compound & symmetry & case & experimental value & functional & result \\
\hline
L12 AuAg$_3$ & Pm-3m & - & - & GGA-PBEsol & unit-cell edge length a 4.054 Å; crystallographic density D$_x$ 12.98 g/cm3; mean nearest-neighbour (NN) spacing 2.866 Å \\
rhombohedral Ag-Cu-Al compound AgCu$_5$Al$_2$ & R-3m & - & - & r²SCAN & unit-cell edge length a 4.165 Å; c lattice constant 20.60 Å; crystallographic density D$_x$ 7.719 g/cm3; mean nearest-neighbour (NN) spacing 2.490 Å \\
tetragonal potassium lanthanum cadmium oxide KLaCd$_2$O$_4$ & P4/mmm & - & - & GGA-PBEsol & unit-cell edge length a 4.296 Å; c lattice constant 6.946 Å; crystallographic density D$_x$ 6.047 g/cm3; mean nearest-neighbour (NN) spacing 2.322 Å; shortest Cd nearest-neighbour distance 2.172 Å; d$_{max}$ from Cd to its first coordination shell 2.172 Å \\
tetragonal manganese cobalt gallium germanide Mn$_3$Co$_3$GaGe & P4mm & -2% uniaxial strain along [001] & - & GGA-PBEsol & unit-cell edge length a 3.844 Å; c lattice constant 6.158 Å; crystallographic density D$_x$ 8.833 g/cm3; mean nearest-neighbour (NN) spacing 2.425 Å; shortest Co nearest-neighbour distance 2.415 Å; d$_{max}$ from Co to its first coordination shell 2.721 Å \\
Ru2Cu3 & R-3m & -1% biaxial strain in the (0001) plane & - & GGA-PBEsol & unit-cell edge length a 2.600 Å; c lattice constant 31.51 Å; crystallographic density D$_x$ 10.61 g/cm3; mean nearest-neighbour (NN) spacing 2.537 Å; shortest Ru nearest-neighbour distance 2.571 Å; d$_{max}$ from Ru to its first coordination shell 2.655 Å \\
monoclinic MoReS$_2$Te$_2$ & Pm & at 4 GPa & - & PBE+D3(BJ) & unit-cell edge length a 5.704 Å; lattice parameter b 3.204 Å; c lattice constant 12.80 Å; crystallographic density D$_x$ 8.557 g/cm3; mean nearest-neighbour (NN) spacing 2.478 Å; shortest Re nearest-neighbour distance 2.340 Å \\
orthorhombic scandium lead tantalum oxide ScPb$_2$TaO$_6$ & Pmm2 & - & - & GGA-PBEsol & unit-cell edge length a 4.012 Å; lattice parameter b 8.116 Å; c lattice constant 4.168 Å; crystallographic density D$_x$ 9.009 g/cm3; mean nearest-neighbour (NN) spacing 2.049 Å \\
tetragonal Co-Pt-Pd compound Co$_2$PtPd & P4mm & - & - & GGA-PBE & unit-cell edge length a 2.679 Å; c lattice constant 22.45 Å; crystallographic density D$_x$ 12.97 g/cm3; mean nearest-neighbour (NN) spacing 2.659 Å; shortest Pd nearest-neighbour distance 2.657 Å; d$_{max}$ from Pd to its first coordination shell 2.679 Å \\
orthorhombic hafnium cobalt nickel silicide Hf$_2$CoNi$_3$Si$_4$ & C222 & -0.75% biaxial strain in the (001) plane & - & GGA-PBE & unit-cell edge length a 5.254 Å; lattice parameter b 9.622 Å; c lattice constant 5.330 Å; crystallographic density D$_x$ 8.681 g/cm3; mean nearest-neighbour (NN) spacing 2.373 Å; shortest Ni nearest-neighbour distance 2.253 Å \\
α-BiB$_3$O$_6$ & C2 & +2.25% biaxial strain in the (100) plane & BiB3O6 (C2): a = 7.12, b = 4.995, c = 6.508 Å (four-circle X-ray diffraction, on the paper's own axes); unstrained BiB3O6 (C2): density = 4.9 g/cm³ & GGA-PBE & unit-cell edge length a 6.765 Å; c lattice constant 6.848 Å; crystallographic density D$_x$ 4.375 g/cm3; mean nearest-neighbour (NN) spacing 1.458 Å; shortest B nearest-neighbour distance 1.344 Å; d$_{max}$ from B to its first coordination shell 1.509 Å \\
InF3 & R-3c & at 10 GPa & InF3 (VF3 type, R-3c) at ambient pressure: a = 5.419, c = 14.43 Å; InF3 (hexagonal, R-3c) at ambient pressure: density = 4.39 g/cm³ (298 K) & r²SCAN & unit-cell edge length a 4.828 Å; crystallographic density D$_x$ 5.831 g/cm3; mean nearest-neighbour (NN) spacing 2.052 Å; shortest F nearest-neighbour distance 2.052 Å; d$_{max}$ from F to its first coordination shell 2.052 Å; volume change -16.23 % \\
rhombohedral InBP$_2$ & R3m & -1.2% biaxial strain in the (0001) plane & - & GGA-PBEsol & unit-cell edge length a 3.585 Å; c lattice constant 18.92 Å; crystallographic density D$_x$ 4.436 g/cm3; mean nearest-neighbour (NN) spacing 2.112 Å; shortest P nearest-neighbour distance 1.934 Å; d$_{max}$ from P to its first coordination shell 2.152 Å \\
Ag3Cu3Sn2 & Pm & +3% uniaxial strain along [100] & - & GGA-PBE & unit-cell edge length a 5.092 Å; lattice parameter b 4.490 Å; c lattice constant 6.037 Å; crystallographic density D$_x$ 9.048 g/cm3; mean nearest-neighbour (NN) spacing 2.736 Å; shortest Ag nearest-neighbour distance 2.742 Å \\
rhombohedral Al$_2$AsSb & R3m & - & - & GGA-PBEsol & unit-cell edge length a 4.188 Å; c lattice constant 20.57 Å; crystallographic density D$_x$ 3.995 g/cm3; mean nearest-neighbour (NN) spacing 2.518 Å; shortest As nearest-neighbour distance 2.466 Å; d$_{max}$ from As to its first coordination shell 2.528 Å \\
21R-SiC & R3m & +1.6% biaxial strain in the (0001) plane & unstrained SiC (21R, R3m): a = 3.08, c = 52.89 Å; unstrained SiC (phase not stated): density = 3.22 g/cm³ (298 K) & GGA-PBEsol & unit-cell edge length a 3.130 Å; c lattice constant 52.72 Å; crystallographic density D$_x$ 3.126 g/cm3; mean nearest-neighbour (NN) spacing 1.894 Å; shortest C nearest-neighbour distance 1.892 Å; d$_{max}$ from C to its first coordination shell 1.911 Å \\
hexagonal vanadium cobalt arsenide V$_5$CoAs$_3$ & P6$_3$/mcm & - & - & GGA-PBE & unit-cell edge length a 7.505 Å; c lattice constant 4.964 Å \\
tetragonal Pb$_2$SSe & P4/mmm & +2.4% biaxial strain in the (001) plane & - & GGA-PBE & unit-cell edge length a 4.431 Å; c lattice constant 6.078 Å; crystallographic density D$_x$ 7.313 g/cm3; mean nearest-neighbour (NN) spacing 3.039 Å; shortest Pb nearest-neighbour distance 3.039 Å; d$_{max}$ from Pb to its first coordination shell 3.133 Å \\
WMoTe4 & P-3m1 & - & - & rev-vdW-DF2 & unit-cell edge length a 3.549 Å; c lattice constant 28.21 Å; crystallographic density D$_x$ 8.527 g/cm3; mean nearest-neighbour (NN) spacing 2.741 Å \\
Ni3Cu3Sn2 & Pm & -2% uniaxial strain along [001] & - & GGA-PBE & unit-cell edge length a 5.366 Å; lattice parameter b 4.340 Å; c lattice constant 5.301 Å; crystallographic density D$_x$ 9.212 g/cm3; mean nearest-neighbour (NN) spacing 2.567 Å; shortest Sn nearest-neighbour distance 2.644 Å \\
β-Sn$_3$N$_4$ & - & - & Sn3N4 (γ, spinel, Fd-3m): density = 7.42 g/cm³ & GGA-PBE & unit-cell edge length a 8.939 Å; c lattice constant 3.472 Å; crystallographic density D$_x$ 5.698 g/cm3; mean nearest-neighbour (NN) spacing 2.052 Å; shortest Sn nearest-neighbour distance 2.048 Å; d$_{max}$ from Sn to its first coordination shell 2.077 Å \\
PbSi2C2Sn & P3m1 & -3.6% uniaxial strain along [0001] & - & rev-vdW-DF2 & unit-cell edge length a 3.166 Å; c lattice constant 22.33 Å; crystallographic density D$_x$ 6.958 g/cm3; mean nearest-neighbour (NN) spacing 2.112 Å; shortest Sn nearest-neighbour distance 2.245 Å; d$_{max}$ from Sn to its first coordination shell 2.326 Å \\
rhombohedral In$_5$P$_3$As$_2$ & R3m & at 3 GPa & - & GGA-PBEsol & unit-cell edge length a 4.152 Å; c lattice constant 50.88 Å; crystallographic density D$_x$ 5.357 g/cm3; mean nearest-neighbour (NN) spacing 2.526 Å; shortest As nearest-neighbour distance 2.569 Å; d$_{max}$ from As to its first coordination shell 2.591 Å \\
trigonal indium gallium aluminum nitride In$_2$GaAlN$_4$ & P3m1 & - & - & GGA-PBE & unit-cell edge length a 3.372 Å; c lattice constant 11.05 Å; crystallographic density D$_x$ 5.835 g/cm3; mean nearest-neighbour (NN) spacing 2.014 Å \\
orthorhombic Ce$_2$Al$_2$GeSi & Imm2 & - & - & GGA-PBE & unit-cell edge length a 4.222 Å; lattice parameter b 4.241 Å; c lattice constant 14.73 Å; crystallographic density D$_x$ 5.477 g/cm3; mean nearest-neighbour (NN) spacing 2.696 Å; shortest Al nearest-neighbour distance 2.425 Å \\
monoclinic In-Au-Sn compound In$_3$AuSn & Cm & - & - & GGA-PBE & unit-cell edge length a 6.640 Å; lattice parameter b 3.715 Å; c lattice constant 10.95 Å; crystallographic density D$_x$ 8.307 g/cm3; mean nearest-neighbour (NN) spacing 2.970 Å; β (conventional cell) 102.3 ° \\
Sc2AlBiO6 & R3 & -1% biaxial strain in the (0001) plane & - & GGA-PBEsol & unit-cell edge length a 5.331 Å; c lattice constant 13.84 Å; crystallographic density D$_x$ 6.171 g/cm3; mean nearest-neighbour (NN) spacing 1.999 Å; shortest Bi nearest-neighbour distance 2.301 Å; d$_{max}$ from Bi to its first coordination shell 2.448 Å \\
HfVS4 & - & sheet & - & GGA-PBE & unit-cell edge length a 3.455 Å; lattice parameter b 6.001 Å; mean nearest-neighbour (NN) spacing 2.430 Å; out-of-plane distance between the outermost atoms 2.954 Å \\
cubic Ni-Mn-Ga compound Ni$_2$MnGa & Fm-3m & - & a = 5.825 Å (cubic L2_1 Heusler austenite, powder, neutron diffraction), density = 8.13 g/cm³ (single crystal) & GGA-PBEsol & unit-cell edge length a 5.714 Å; crystallographic density D$_x$ 8.617 g/cm3; mean nearest-neighbour (NN) spacing 2.474 Å; shortest Ni nearest-neighbour distance 2.474 Å; d$_{max}$ from Ni to its first coordination shell 2.474 Å \\
trigonal Sn$_8$C$_7$Ge & P3m1 & +1.6% biaxial strain in the (0001) plane & - & rev-vdW-DF2 & unit-cell edge length a 3.692 Å; c lattice constant 24.35 Å; crystallographic density D$_x$ 6.394 g/cm3; mean nearest-neighbour (NN) spacing 2.229 Å; shortest C nearest-neighbour distance 2.197 Å; d$_{max}$ from C to its first coordination shell 2.244 Å \\
trigonal GaBNP & P3m1 & - & - & r2SCAN+rVV10 & unit-cell edge length a 2.574 Å; c lattice constant 9.190 Å; crystallographic density D$_x$ 3.952 g/cm3; mean nearest-neighbour (NN) spacing 2.030 Å \\
CaPbTi2O6 & Pmm2 & - & - & GGA-PBEsol & unit-cell edge length a 3.744 Å; lattice parameter b 7.571 Å; crystallographic density D$_x$ 5.756 g/cm3; mean nearest-neighbour (NN) spacing 1.959 Å \\
cubic zirconium cobalt germanide Zr$_4$Co$_7$Ge$_6$ & Im-3m & - & - & GGA-PBEsol & unit-cell edge length a 7.788 Å; crystallographic density D$_x$ 8.529 g/cm3; mean nearest-neighbour (NN) spacing 2.493 Å \\